First-principles data

With DFT (PBE), we obtain for a sheet of MoSeS a mean distance to the nearest neighbour of 2.453 Å, a height between the outermost atoms of 3.448 Å, a lattice constant a of 5.625 Å, a mean distance from S to its 3 nearest neighbours of 2.410 Å and a mean distance from Se to its 3 nearest neighbours of 2.546 Å. With HSE06@PBE, we obtain for A-type Y2O3 (0001) (film 5.8 angstroms in thickness) a computed smallest direct gap of 5.853 eV. When bulk Y2O3 (Ia-3) is measured, the band gap is 5.5 eV. Calculations on BaPbF6 (R-3m) (under +1.6% of biaxial strain in the (0001) plane) with HSE06@PBE yield a computed gap between filled and empty levels of 5.059 eV. With PBE+D3, we obtain for the (11-20) surface of In3GaP4 (R3m) (8.2 Å film) (remark: doubtful: it includes the strain energy of another functional's geometry) a surface energy of 0.8 J/m². With PBE+U, we obtain for a Mn dopant on a Li site (MnLi) in NaCl-type LiBr (x_Mn = 12.5%) a net spin moment of the cell of 5.969 μB and a largest spin moment on one atom of 4.960 μB. With r²SCAN+rVV10, we obtain for a Sn dopant on an In site (SnIn) in ordered In0.5Ga0.5N (P-4m2) (-0.5% biaxial strain in the (001) plane (indexed on the ordered cell), 1 in 8) (remark: doubtful) a substitution energy of 0.8 eV. With DFT (PBEsol), we obtain for ordered Al0.75Ga0.25As (P-43m) a formation energy of -0.4 eV per atom. With rev-vdW-DF2, we obtain for an O dopant on a N site (ON) (next to 6 Hf) in ordered Hf0.6Zr0.4N (R-3m) (x_O = 20%) a density of states within about 0.4 eV of the Fermi level of 0.341 states/eV per atom. Calculations on β-MoSi2 (0001) (film 6.6 angstroms in thickness) with vdW-DF-C09 yield a computed band gap of 0.0 eV. With DFT (PBEsol), we obtain for CoNiAs2 (001) (Pnnm) (film 3.6 angstroms in thickness) (remark: doubtful: it includes the strain energy of another functional's geometry) a surface energy of 0.8 J/m². Calculations on a neutral interstitial H atom (H_{i}) in Sr2CaF6 (P-3m1) (36-atom host supercell) with DFT-LDA (remark: doubtful) yield a largest spin moment on one atom of 0.695 μB. Calculations on ordered PbTe0.25Se0.75 (R3m) with r2SCAN meta-GGA yield a volume of 31 Å³ per atom. Calculations on Ge (0001) (P63/mmc) (film 5.0 angstroms in thickness) with WC yield a density of states within about 0.2 eV of the Fermi level of 0.308 states/eV per atom. With optB88-vdW, we obtain for an atomically thin sheet of orthorhombic Sb2Se3 (Pnma) (thickness 1 layer) an electron affinity of 4.5 eV. Experiment gives Sb2Se3 (Pnma) an electron affinity of 4.15 eV. Calculations on B1 ZnO with DFT (PBEsol) yield a volume of 10 Å³ per atom. In the lab, ZnO (P63mc) shows a volume of 11.90 Å³/atom (293 K, diffraction). With DFT (PBEsol), we obtain for As substituting for S in BaPbS2 (R-3m) (1 in 14) a net spin moment of the cell of 0.998 μB and a largest spin moment on one atom of 0.188 μB. With DFT (PBEsol), we obtain for Ga2HfZrP4F2 (Imm2) a density of 5.046 g/cm³, a mean distance to the nearest neighbour of 2.329 Å, a lattice constant a of 3.816 Å, a lattice constant b of 14.89 Å, a lattice constant c of 6.616 Å and a mean distance from Hf to its 6 nearest neighbours of 2.605 Å. With r2SCAN meta-GGA, we obtain for a S dopant on a P site (SP) in ordered InSb0.25P0.75 (P-43m) (sublattice concentration 1/12) a substitution energy of 0.0 eV. Calculations on a Br dopant on a Cl site (BrCl) (3-fold site) in cotunnite-type SnCl2 (Pnma) (sublattice concentration 1/16) with rev-vdW-DF2 yield a lattice constant a of 7.733 Å, a lattice constant b of 4.395 Å, a lattice constant c of 9.224 Å, a mean distance from the doped site to its 3 nearest neighbours of 3.030 Å and a change in volume per atom of 0.768 %. With DFT (PBEsol), we obtain for hexagonal GeO2 a lattice constant a of 4.988 Å and a lattice constant c of 5.692 Å. Experimentally, it has a = 4.986, c = 5.647 Å (hexagonal). With DFT (PBE), we obtain for Hf2Ta3 (110) (C2/m) (film 8.8 angstroms in thickness) a work function of 4.0 eV. With DFT-LDA, we obtain for BiPd (11-20) (P63/mmc) (film 8.5 angstroms in thickness) a computed band gap of 0.0 eV. Experimentally, bulk BiPd (orthorhombic, Cmc21) has a band gap of 0 eV (a metal, no gap). Calculations on a neutral vacancy on the Mo sublattice (VMo) (6-fold site) in Mo3B2 (P4/mbm) (Mo-rich case, periodic cell with 30 atoms) with DFT (PBEsol) (remark: doubtful: it includes the strain energy of another functional's geometry) yield a formation energy of 3.1 eV. Calculations on ordered Sn0.25Si0.75 (11-20) (P3m1) (slab thickness 4.0 Å, H-passivated) with r2SCAN meta-GGA yield an electron affinity of 2.6 eV. Calculations on a Ta dopant on a Zr site (TaZr) (site 1 of 3) in Zr5Al2C3 (R-3m) (x_Ta = 20%) with DFT (PBE) yield a density of states within about 0.4 eV of the Fermi level of 0.344 states/eV per atom. Calculations on a neutral P antisite on the Y site (PY) (site 3 of 3) in Y3Sc2InP6 (P3m1) (48-atom host supercell) with DFT (PBEsol) yield a density of states within about 0.4 eV of the Fermi level of 0.213 states/eV per atom. With DFT (PBE), we obtain for rhombohedral Bi (10-11) (R-3m) (film 11.3 angstroms in thickness) (remark: doubtful) a work function of 4.3 eV. In the lab, Bi (rhombohedral, R-3m) shows a work function of 4.4 eV (photoelectric). With DFT (PBEsol), we obtain for LiInF4 (010) (Pbcn) (film 5.9 angstroms in thickness) a surface energy of 0.4 J/m². With MACE-MPA-0+D3(BJ) (machine-learned potential), we obtain for ZnSn2O5 (Cmcm) a formation energy of -1.8 eV per atom. With DFT (PBE), we obtain for SnPb5Ge6Si8 (Pm) a volume of 27 Å³ per atom. With DFT (PBEsol), we obtain for WSiC2 (R3m) a lattice constant a of 3.087 Å, a lattice constant c of 16.74 Å, a density of 8.506 g/cm³, a mean distance to the nearest neighbour of 1.926 Å and a shortest distance between two atoms of 1.866 Å. Calculations on a Ge dopant on a Si site (GeSi) (6-fold site) in NbReSi (P31m) (sublattice concentration 1/9) with LAK (remark: doubtful: it includes the strain energy of another functional's geometry) yield a substitution energy of 0.8 eV.